First-principles data

alpha-cristobalite germania [P4_12_12], (001)-oriented surface, 7.3 Å thick layer
functional: HSE03
calculated bandgap: 3.3 eV
observed: bulk GeO2 (rutile, P42/mnm): band gap = 4.68 eV

orthorhombic ZnCo3Fe2O8 [Imm2]
functional: RPBE
calculated bandgap: 0.0 eV

C11b molybdenum disilicide
functional: PBE
cell volume per atom: 14 Å^3/atom
observed: volume = 13.42 Å³/atom (diffraction)

monoclinic GaIn3Se4 [Cm]
functional: PBE+D3(BJ)
calculated bandgap: 0.3 eV

rhombohedral Ga2InScO6 [R3], substitutional Zn impurity at the In site (Zn_In), 1/4 substitution
functional: PBEsol
substitution energy: 2.3 eV

NbWS4 [Cm]
functional: PBE+D3(BJ)
cell volume per atom: 18 Å^3/atom

Al2Co, (001) film, ~8 Å thick, outermost Al replaced by Ti
functional: PBEsol
avg. NN distance rNN: 2.506 angstrom
out-of-plane distance between the outermost atoms: 7.131 angstrom
distance from a substituted site to the nearest host atom in the film: 2.589 angstrom

W4Se7S [R3m], sheet, 1 layer
functional: LDA
remark: doubtful
IP: 5.5 eV

indium nitride (InN), neutral missing N atom (V_N), supercell size: 36 atoms
functional: r²SCAN+D3(BJ)-ATM
calculated widest gap in the density of states around EF: 1.131 eV
calculated energy separation between the highest filled and lowest empty states: 0.000 eV
observed: undoped InN (P63mc): band gap = 0.7 eV (300 K, direct)

Pd2Si [I4/mmm], Pt substituting for Pd, under +1.5% of biaxial strain in the (001) plane, 1 in 16
functional: PET-MAD-S 1.6 (machine-learned potential)
substitution energy: -0.3 eV

monoclinic MoSnSSe3 [Cm], sheet, 2-layer
functional: r²SCAN+rVV10
work function: 5.6 eV

Co6PdPtSi8 [R3]
functional: PBE
remark: doubtful: it includes the strain energy of another functional's geometry
excess enthalpy over a mechanical mixture of R3 Co3PtSi4 and R3 Co3PdSi4: -0.406 meV atom⁻¹

orthorhombic TiGeO4 [Cmmm], (010)-oriented surface, 6.5 Å thick layer
functional: HSEsol
calculated Eg^dir: 3.307 eV

L10 CuNi, (110)-oriented surface, 3.5 Å thick layer
functional: r2SCAN
remark: doubtful
average DOS within approximately ±0.2 eV of the Fermi level: 1.698 states/eV per atom

cubic strontium fluoride [Fm-3m], (110)-oriented surface, 10.4 Å thick layer
functional: WC
remark: doubtful
calculated Eg^dir: 6.251 eV

gallium nitride (GaN), (10-10)-oriented surface, 5.6 Å thick layer
functional: PBE
surface energy per unit area: 1.4 J/m²

tetragonal ZrHf3Si4Se2S2 [I4mm]
functional: PBEsol
maximum zone-centre phonon frequency ω_max of the modelled cell: 416.5 1/cm
excess enthalpy over a mechanical mixture of P4mm Zr2Si2SeS and P4mm Hf2Si2SeS: 0.269 meV atom⁻¹

CdO [Fm-3m], (001) surface, 7.1 Å film
functional: PBE+D3(BJ)
average DOS within approximately ±0.2 eV of the Fermi level: 0.061 states/eV per atom

tetragonal Au3Pt5 [I4/mmm]
functional: AM05
remark: doubtful: it includes the strain energy of another functional's geometry
ΔEf: 0.1 eV/atom

Nb2C [Pnma], (100) surface, 10.9 Å film
functional: r2SCAN
surface energy per unit area: 3.3 J/m²

niccolite (nickel arsenide)
functional: PBE
remark: doubtful: it includes the strain energy of another functional's geometry
ΔEf: -0.2 eV/atom
observed: formation enthalpy = -72 kJ/mol (hexagonal, 298 K)

monoclinic Ge3Si3N8 [Pm], neutral missing Ge atom (V_Ge) (site 2 of 3), supercell size: 28 atoms
functional: r2SCAN
average outward breathing displacement of the defect's nearest neighbours: -0.016 angstrom
largest displacement of a host atom: 0.358 angstrom

SnCdTe2 [R-3m], (11-20) surface, 6.5 Å film
functional: WC
average DOS within approximately ±0.2 eV of the Fermi level: 0.339 states/eV per atom

rhombohedral NbZr2Hf2N5 [R3m], neutral missing N atom (V_N) (next to 3 Hf and 3 Nb), pure-element reservoirs, 40-atom supercell
functional: MACE-MPA-0 (machine-learned potential)
formation energy E_f: 2.1 eV

InGaAlAs3 [Cm], (010) surface, 6.2 Å film
functional: HSE06@PBE
calculated Eg^dir: 1.398 eV

tetragonal Zn2AuMn [P4/mmm], (110)-oriented surface, 7.8 Å thick layer
functional: LDA
average DOS within approximately ±0.2 eV of the Fermi level: 0.589 states/eV per atom
spin polarisation near the Fermi level: -37.72 %
largest local spin magnetic moment μ_spin: 3.527 Bohr magnetons

orthorhombic Cr3B4 [Immm]
functional: PBE
cell volume per atom: 8 Å^3/atom
observed: volume = 8.20 Å³/atom (diffraction)

Mn2Fe3 [C2/m], (100) surface, 10.4 Å film
functional: WC
remark: doubtful
average DOS within approximately ±0.2 eV of the Fermi level: 1.610 states/eV per atom

Ti3TaAl8 [Cm]
functional: r2SCAN
average DOS within approximately ±0.4 eV of the Fermi level: 0.393 states/eV per atom

monoclinic PdPtSe4 [P2_1/c]
functional: PBEsol
cell parameter a: 7.809 angstrom
unit-cell parameter b: 5.729 angstrom
cell length c: 5.862 angstrom
ρ: 7.818 g/cm3
avg. NN distance rNN: 2.421 angstrom
angle β between the conventional lattice vectors a and c: 90.77 °

AgCuIn4, (100) film, about 10 Å thick, with Pd for the outermost In
functional: WC
remark: doubtful
average DOS within approximately ±0.2 eV of the Fermi level: 0.284 states/eV per atom

orthorhombic PtRuO4 [Cmmm], (100)-oriented surface, 9.7 Å thick layer
functional: PBE
avg. NN distance rNN: 1.962 angstrom
z_max − z_min of the slab's atomic positions: 8.962 angstrom
minimum atomic pair distance r_min: 1.867 angstrom